{"formula": "Ba3Zn2Sn4", "sg": "C2/m, monoclinic", "xc": "BEEF-vdW", "remark": "doubtful: it includes the strain energy of another functional's geometry", "formation energy from the elements [eV atom⁻¹]": -0.54}
{"formula": "Cd4ZnSTe4", "sg": "Imm2", "xc": "DFT-PBEsol", "effective mass of electrons [m₀]": 0.06}
{"formula": "BaAu3Ga2", "sg": "P6/mmm, hexagonal", "case": "neutral barium vacancy defect, 36 atoms/cell", "xc": "DFT-r2SCAN", "average displacement of first-nearest-neighbor atoms away from the defect site [angstrom]": 0.033, "maximum atomic displacement in the host lattice [angstrom]": 0.710}
{"formula": "TaRuO4", "sg": "I41md", "case": "(100) surface, 10.2 Å film", "xc": "r2SCAN+rVV10", "surface energy per unit area [J/m^2]": 1.54}
{"formula": "Co2Ni3As2", "case": "film with its surfaces parallel to the (010) planes, ≈11-Å-thick layer with the outermost Co substituted by Mn, indices in the ordered crystal's lattice basis", "xc": "DFT-PBEsol", "density of states within about 0.2 eV of the Fermi energy [states/eV per atom]": 0.800, "spin polarization P close to the Fermi level [%]": -2.44, "maximum spin magnetic moment on a single atom [Bohr magnetons]": 3.316}
{"formula": "K2NaCdF6", "sg": "I4/m, tetragonal", "case": "neutral fluorine vacancy defect (4-fold site), 30-atom simulation cell, with respect to the elemental phases", "xc": "r2SCAN+SOC", "formation energy E_f [eV]": 0.59}
{"formula": "(0 1 0)-oriented Mn2SbVO6 surface", "sg": "P2_1/c, monoclinic", "case": "t_film = 5.4 Å", "xc": "r2SCAN+rVV10", "remark": "not the ground state", "ionization energy [eV]": 6.04}
{"formula": "(1 0 0)-oriented CaFeNiAs2 surface", "sg": "I-4m2, tetragonal", "case": "t_film = 6.0 Å", "xc": "HSEsol", "remark": "not the ground state; doubtful", "work function [eV]": 3.96}
{"formula": "(1 0 0)-oriented Sc2Co2Zn surface", "sg": "Immm, orthorhombic", "case": "t_film = 9.8 Å", "xc": "DFT-r2SCAN", "surface energy per unit area [J/m^2]": 1.83}
{"formula": "L10 CoNi", "lab value": "CoNi (alloy, Fm-3m): ordered moment = 1.8 μB (for Co, neutron diffuse scattering)", "xc": "MS0", "density of states within about 0.4 eV of the Fermi energy [states/eV per atom]": 0.693, "spin polarization P close to the Fermi level [%]": -60.34, "maximum spin magnetic moment on a single atom [Bohr magnetons]": 1.901}
{"formula": "(11-20)-oriented Mg2CdZn2Se5 surface", "sg": "R3m, rhombohedral", "case": "t_film = 8.2 Å", "xc": "HISS", "computed minimum direct band gap [eV]": 3.318}
{"formula": "(0 1 0)-oriented Cs2Cd2OSe2 surface", "sg": "C2/m, monoclinic", "case": "t_film = 8.7 Å", "xc": "DFT-PBEsol", "surface energy per unit area [J/m^2]": 0.39}
{"formula": "La2Zn4Al3Si", "sg": "C222", "xc": "DFT-HSE06", "density of states within about 0.4 eV of the Fermi energy [states/eV per atom]": 0.229}
{"formula": "ScZr2Au6", "sg": "C2/m, monoclinic", "case": "neutral antisite scandium on the gold sublattice (next to 5 Au, 3 Sc and 2 Zr), 27 atoms/cell", "xc": "DFT-PBEsol", "remark": "doubtful: the average over energy may be far from the value at the Fermi level itself, and can even change the other way", "density of states within about 0.4 eV of the Fermi energy [states/eV per atom]": 0.604}
{"formula": "Ga6AlSb7", "sg": "R3", "case": "neutral Sb vacancy (site 3 of 3), 28-atom cell, from the pure elements", "xc": "DFT (LDA)", "remark": "doubtful: it includes the strain energy of another functional's geometry", "formation energy E_f [eV]": 3.41}
{"formula": "Zn3SeTe2", "sg": "P6_3mc, hexagonal", "xc": "Stillinger-Weber (force field)", "G_Hill [GPa]": 28.32, "VRH Young's modulus [GPa]": 74.79, "C11 [GPa]": 113.6, "C12 [GPa]": 55.32, "C13 [GPa]": 45.35, "C33 [GPa]": 107.5}
{"formula": "Y8FeGa2", "sg": "C2/m", "case": "(100) surface, 8.5 Å film", "xc": "MS0", "work function [eV]": 3.05}
{"formula": "Ti4Al3", "sg": "P6_3/m, hexagonal", "xc": "EAM (force field)", "average volume per atom [A^3/atom]": 17.6}
{"formula": "Zr4C2SO", "sg": "C2/m, monoclinic", "xc": "DFT-PBEsol", "average volume per atom [A^3/atom]": 13.7}
{"formula": "MgMnRh2", "sg": "P4/mmm, tetragonal", "case": "neutral manganese vacancy defect, 32-atom simulation cell, with respect to the elemental phases", "xc": "DFT-r2SCAN", "formation energy E_f [eV]": 3.13}
{"formula": "Fe5CoPt4", "sg": "Pmmm, orthorhombic", "xc": "DFT-PBEsol", "total magnetic moment per atom [μ_B/atom]": 1.69}
{"formula": "B4P3Sb", "sg": "Amm2", "xc": "B3LYP", "computed max. energy gap near EF [eV]": 1.769, "computed energy of the lowest unoccupied state relative to the highest occupied state [eV]": 1.769}
{"formula": "9R-BaGeO3", "xc": "DFT-r2SCAN", "bulk modulus [GPa]": 128}
{"formula": "TcP3", "sg": "Pnma, orthorhombic", "xc": "rVV10", "computed band gap Eg [eV]": 0.38}